Computed values

Within PET-OMat-S (machine-learned potential), SrNiRuGe₂ (space group I-4m2) is found to have a volume per atom of 18.8 Å³/atom.
Within MACE-MPA-0 (machine-learned potential), K4IrS4 (space group C2/m) (remark: not the ground state) is found to have a volume per atom of 29.7 Å³/atom.
Within PET-OMat-S+D3(BJ) (machine-learned potential), ScSb₃Se₄Te₂ (space group Cm) is found to have a volume per atom of 27.7 Å³/atom.
CuMo₈ (space group I4/mmm) was studied in EAM (force field), where its volume per atom equals 15.4 Å³/atom.
Within HISS+SOC, Ni₃AgInBi (space group P-6m2) is found to have a volume per atom of 15.9 Å³/atom.
Within rev-vdW-DF2, NbS2 (space group R-3m) is found to have a volume per atom of 19.8 Å³/atom.
MgGa₂Se₃Te (space group P1) (P1 atomic arrangement with 42% mixed pairs) was studied in r²SCAN, where its volume per atom equals 27.3 Å³/atom.
Within r²SCAN, CuInSi₂O₆ (space group R3) (biaxially strained by +0.5% in the (0001) plane) is found to have a volume per atom of 9.8 Å³/atom.
Within PBEsol, ordered In₂.₅Ga₀.₅Se₄ (space group I-4) is found to have a volume per atom of 26.1 Å³/atom.
Within r2SCAN+SOC, HfZn₃Ga₃ (space group R-3m) (biaxially strained by -1.5% in the (0001) plane) is found to have a volume per atom of 17.3 Å³/atom.
TiAu₆Sn (space group C2/m) was studied in r²SCAN, where its volume per atom equals 18.0 Å³/atom.
C₆H₈N₂O₂ (space group P2₁/c) (at 2 gigapascals) was studied in r2SCAN+D3(BJ)-ATM, where its volume per atom equals 7.7 Å³/atom. Measurements on C6H8N2O2 (P21/c) at ambient pressure find a volume of 9.31 Å³/atom (293 K, diffraction).